First-principles data

Compound  Symmetry  Case  expt.  Functional  Remark  Volume [Å³/atom]
rock-salt InN  Fm3̄m  -  InN (P63mc): volume = 15.39 Å³/atom (diffraction)  r2SCAN  -  13
Li₂CuBi  Fm3̄m  at 8 gigapascals  -  PET-MAD-S 1.6 (machine-learned potential)  -  15
Fe₂Pt₃Pd₃  P4mm  (001) in-plane biaxial strain of +2.4%  -  PET-OMat-S (machine-learned potential)  -  15
InGaAl₂N₄  P3m1  -  -  PET-MAD-S 1.6 (machine-learned potential)  -  12
Ga₂AlAs₂Sb  P3m1  uniaxial strain ε = +1% along [112̄0]  -  PBEsol  -  25
ordered Ge₁.₅Si₁.₅N₄  C2  (100) in-plane biaxial strain of +4.5%  -  PBEsol  -  11
NbN  Fm-3m  -  volume = 10.52 Å³/atom (diffraction)  LDA  -  11
NbW₃S₇Se  Cm  -  -  GFN1-xTB (tight binding)  -  17
WRu2Al  Fm-3m  -  -  MACE-MPA-0 (machine-learned potential)  -  14
YSc₂InN₄  Cmme  -  -  PBE  -  13
ordered Ba₀.₅Sr₀.₅O  R3̄m  (112̄0) in-plane biaxial strain of -3.6%  -  AM05  -  18
AlScO₃  P3m1  at 4.5 gigapascals  AlScO3 (Pnma) at ambient pressure: volume = 9.30 Å³/atom (diffraction)  PBEsol  -  10
YIn₂N₃  C2/c  (001) in-plane biaxial strain of -1.5%  -  r2SCAN  -  13
PbSiGe₂  P3m1  (112̄0) in-plane biaxial strain of -2%  -  MACE-MPA-0 (machine-learned potential)  -  26
Au2Pb  Fd-3m  +1.2% biaxial strain in the (110) plane  unstrained Au2Pb (Fd-3m): volume = 20.75 Å³/atom (diffraction)  SCAN  -  21
TiSe₂  P4₂/nmc  -  TiSe2 (P-3m1): volume = 21.60 Å³/atom (diffraction)  GFN1-xTB (tight binding)  doubtful  20